First-principles data

BaMnS2O8 (R-3), Mn_S⁰ defect, 36-atom host supercell by r²SCAN => calculated largest energy gap near the Fermi level 1.276 eV, calculated HOMO-LUMO gap 0.095 eV
TbTaO4 (C2/c), (010) surface, 5.5 Å film by GGA-PBEsol => average nearest-neighbor distance 1.911 angstrom, z_max − z_min of the slab's atomic positions 4.655 angstrom, minimum interatomic distance 1.846 angstrom
HfPd2Au(110) (P4/mmm), 7.3-Å-thick slab by GGA-PBEsol => mean density of states in a window of roughly ±0.2 eV centred on EF 0.439 states/eV per atom
wolframite-type NiMoO4, Nb_Mo defect, 1 of 4 replaced by r²SCAN => lattice parameter a 4.555 angstrom, length of lattice vector b 5.623 angstrom, c lattice constant 4.889 angstrom, mean dopant–neighbour distance over the 6 closest atoms 2.007 angstrom, relative change in volume per atom -0.658 %
In7AlAs8 (Pmm2), neutral Al-on-In antisite (site 2 of 5), 32-atom cell, from the pure elements by GGA-PBEsol (remark: doubtful: it includes the strain energy of another functional's geometry) => ΔEf -0.43 eV
SrNiH6(11-20) (R-3m), 7.0-Å-thick slab by HSE => ionization energy 6.04 eV
B3N2As (P3m1), Ge_As defect (site 2 of 2), 1 of 8 replaced by GAM => mean density of states in a window of roughly ±0.4 eV centred on EF 0.078 states/eV per atom
CsHgBrI2(010) (P21/m), 16.8-Å-thick slab by PET-OMAD-S (machine-learned potential) => surface energy γ 0.05 J m-2
MgCd2Hg2Te5 (Cm), Au_Hg defect (site 1 of 2), 1 of 6 replaced by PET-MAD-S 1.6 (machine-learned potential) => ΔE_sub 0.77 eV
Rh3Cu5 (R-3m), Vac_Cu⁰ defect (site 3 of 3), 32-atom host supercell by GGA-PBEsol => mean density of states in a window of roughly ±0.4 eV centred on EF 0.947 states/eV per atom
TaW3Se6Te2 (Pmm2), Bi substituting for Se (site 1 of 3), 4.17% Bi by r²SCAN+D3(BJ) => lattice parameter a 3.409 angstrom, length of lattice vector b 13.30 angstrom, c lattice constant 5.914 angstrom, mean dopant–neighbour distance over the 3 closest atoms 2.838 angstrom, relative change in volume per atom 0.769 %
YSc2N3 (P4/nmm) by GGA-PBEsol => G_Hill 144.8 GPa, Young's modulus (Voigt–Reuss–Hill average) 346.6 GPa, elastic stiffness constant C11 382.3 GPa, elastic stiffness constant C12 92.97 GPa, elastic stiffness constant C13 93.53 GPa, elastic stiffness constant C33 386.9 GPa
SnSi3C2Ge2 (Fmm2) by MACE-MPA-0 (machine-learned potential) (remark: doubtful: it relaxed to a cell whose proportions differ from the given one's by over 8%) => heat of formation 0.24 eV atom⁻¹
Al2S3 (I41md) by r²SCAN => elastic stiffness constant C44 24.09 GPa, Poisson's ratio (Voigt–Reuss–Hill average) 0.236, speed of sound (longitudinal, polycrystalline) 5.559 km/s, polycrystalline transverse sound velocity 3.267 km/s, Debye temperature from elastic constants 374.1 K
2H-WTe2 (P63/mmc), Ru substituting for W, 1 in 8 by rVV10 => calculated largest energy gap near the Fermi level 0.248 eV, calculated HOMO-LUMO gap 0.248 eV [lab value: WTe2 (1T' monolayer, Pmn21): band gap 0.06 eV (monolayer, film, ARPES)]
Fr2NaFeCl6(110) (Fm-3m), 14.6-Å-thick slab by r²SCAN => maximum site-projected spin moment 4.066 Bohr magnetons
BiF2Cl (Cmcm) by r²SCAN => heat of formation -2.11 eV atom⁻¹
Mn3Pt (Pm-3m), (111) surface, 4.1 Å film by r²SCAN (remark: doubtful) => workfunction 4.76 eV
AgAlO2 (P63/mmc), B substituting for Al, 1 in 8 by optB86b-vdW (remark: doubtful: it includes the strain energy of another functional's geometry) => ΔE_sub 4.27 eV
CoIn2 (Fddd), (010) surface, 7.0 Å film by HSEsol => mean density of states in a window of roughly ±0.2 eV centred on EF 0.238 states/eV per atom, spin polarisation near the Fermi level 13.58 %, maximum site-projected spin moment 1.779 Bohr magnetons
Sr2NiZn2P3 (P63/mmc), Cu_Zn defect, 1 of 12 replaced by GGA-PBEsol => ΔE_sub 0.69 eV
Mg2B (P-3m1) by PET-OMat-S (machine-learned potential) => elastic stiffness constant C44 21.70 GPa, Poisson's ratio (Voigt–Reuss–Hill average) 0.220, speed of sound (longitudinal, polycrystalline) 7.514 km/s, polycrystalline transverse sound velocity 4.501 km/s, Debye temperature from elastic constants 589.8 K
Ba2MnSi3 (Fmmm) by LDA => mean density of states in a window of roughly ±0.4 eV centred on EF 0.663 states/eV per atom, spin polarisation near the Fermi level -33.29 %, maximum site-projected spin moment 3.357 Bohr magnetons
Li4OBr2(100) (I4/mmm), 7.8-Å-thick slab by r²SCAN => surface energy γ 0.39 J m-2
BaSrBiF2(100) (I4mm), 8.2-Å-thick slab by GGA-PBEsol => surface energy γ 0.60 J m-2
CaPtPdGa2 (P4/nmm) by v2-sregTM => mean density of states in a window of roughly ±0.2 eV centred on EF 0.466 states/eV per atom
SrNi4O8 (R-3m), Si_O defect (site 1 of 2), 1 of 16 replaced by GGA-PBEsol => lattice parameter a 5.643 angstrom, c lattice constant 17.89 angstrom, mean dopant–neighbour distance over the 3 closest atoms 1.656 angstrom, relative change in volume per atom 1.495 %
PtS2 (R-3m), 2D form, 1L nanosheet by evGW0@r²SCAN => calculated Eg 3.48 eV [lab value: PtS2 (1T layered, P-3m1): band gap 1.03 eV (few layers, film, 3.8 nm, 77 K, STS)]
Al5N4As (Cm), neutral N vacancy (site 1 of 2), 30-atom cell, from the pure elements by r²SCAN => ΔEf 4.53 eV
HfGeO4 (P21212), neutral O interstitial, 24-atom cell, from the pure elements by LDA (remark: doubtful: it includes the strain energy of another functional's geometry) => ΔEf 1.41 eV
LaYSeS (R3m), (11-20) surface, 8.0 Å film by HSE => workfunction 2.43 eV
Au4Si (C2221), (100) surface, 11.7 Å film by r²SCAN => average nearest-neighbor distance 2.424 angstrom, z_max − z_min of the slab's atomic positions 11.24 angstrom, minimum interatomic distance 2.365 angstrom